Formula	Space group	Functional	Remark	Result	measured
SrBiO2Cl	Cmcm	hybrid DFT (HSE06)	-	magnetic moment 0.00 μB/atom	-
YMn2Si2	I4/mmm	DFT (r2SCAN)	-	density 5.36 g/cm³; energy above competing phases -49 meV/atom; cohesive energy 4.61 eV/atom; states at Fermi level 0.38 per eV per atom	density = 5.18 g/cm³ (ThCr2Si2 type, powder, 293 K, from lattice constants, neutron diffraction)
orthorhombic BiClH2Na6	Pmn2_1	r2SCAN+rVV10	-	formation energy -0.70 eV/atom	-
triclinic Al7Ga5O18	P1	DFT (r2SCAN)	-	formation energy -2.79 eV/atom	-
tetragonal AcGe2Pt2	I4/mmm	DFT (r2SCAN)	-	magnetic moment 0.00 μB/atom	-
orthorhombic GePd2Y	Pnma	DFT (PBE)	-	formation energy -0.91 eV/atom	-
hexagonal As3KLa2Pt3	P-6m2	DFT (r2SCAN)	-	formation energy -1.16 eV/atom	-
triclinic C2Cl3NS2	P-1	PBE+D3	-	magnetic moment 0.00 μB/atom	-
triclinic CoCrLa2O6	P-1	r2SCAN+U	-	largest atomic moment 2.99 μB; magnetisation 0.69 T	-
V3Re4B3	P63mc	DFT (r2SCAN)	-	density 13.57 g/cm³; cohesive energy 6.73 eV/atom; states at Fermi level 0.585 per eV per atom	-
(N2)(S8)2(AsNS2Cl2)(S2Cl2)	P1	r2SCAN+D4	-	volume 27.6 Å³/atom	-
orthorhombic Bi2Ni	Pmma	r2SCAN+rVV10	-	volume 23.8 Å³/atom	-
tetragonal Cu2DySi2	I4/mmm	DFT (r2SCAN)	-	density of Dy d states at the Fermi level 0.36 per eV per Dy atom	-
Mg2AgTl	Cmcm	DFT (r2SCAN)	-	calculated band gap 0.00 eV	-
orthorhombic BaN2Si	Cmce	hybrid DFT (HSE06)	-	calculated least direct gap 4.30 eV	band gap = 4.1 eV (powder, diffuse reflectance)
hexagonal KS3Ta	P6_3mc	HSEsol	-	volume 25.0 Å³/atom	-
SrC2O5	C2	hybrid DFT (HSE06)	-	formation energy -1.88 eV/atom	-
monoclinic Li2S3Zr	C2/m	DFT (r2SCAN)	-	formation energy -1.71 eV/atom	-
monoclinic NaNiO4Ti	P2_1/m	DFT (r2SCAN)	-	Young's modulus 97 GPa	-
trigonal O25Pb7Si6Th3	P3	DFT (r2SCAN)	-	magnetic moment 0.00 μB/atom	-
trigonal manganese(II) bromide	P-3m1	r2SCAN+U+rVV10	-	formation energy -1.26 eV/atom	formation enthalpy = -387.4 kJ/mol (single crystal, 298 K)
RbMgP	P4/nmm	DFT (r2SCAN)	-	volume 26.8 Å³/atom	-
trigonal H6Li2MnO6	P31c	r2SCAN+rVV10	the magnetic order is undecided	largest atomic moment 2.55 μB; magnetisation 0.33 T	-
orthorhombic Bi3F2O4Rb	Amm2	DFT (r2SCAN)	-	formation energy -1.69 eV/atom	-